Simulation summary

A neutral Ga vacancy defect (site 4 of 4) in Ga7As6Sb in I-4m2, tetragonal (28-atom cell) was studied in HSE06, where its computed largest eigenvalue gap in the neighborhood of the Fermi level equals 0.822 eV and its computed HOMO-LUMO energy gap ΔEHL equals 0.000 eV.
A neutral H interstitial in Y4N2STe2 in C2/m (27-atom cell) was studied in r2SCAN, where its computed largest eigenvalue gap in the neighborhood of the Fermi level equals 1.007 eV and its computed HOMO-LUMO energy gap ΔEHL equals 0.000 eV.
Within HSE06, spinel GeCu2O4 in I41/amd is found to have a computed largest eigenvalue gap in the neighborhood of the Fermi level of 3.186 eV, a computed HOMO-LUMO energy gap ΔEHL of 3.186 eV and a max. atomic spin moment ms of 0.762 μB. When it is measured, the ordered moment is 0.89 μB (for Cu, 2 K, neutron powder diffraction).
A P-for-O substitution (site 1 of 3) in titanite-type CaGe2O5 in C2/c, monoclinic (1 in 20) was studied in DD-PBE0, where its computed largest eigenvalue gap in the neighborhood of the Fermi level equals 3.253 eV, its computed HOMO-LUMO energy gap ΔEHL equals 3.253 eV, its net spin magnetization integrated over the cell equals 1 μB and its max. atomic spin moment ms equals 0.469 μB.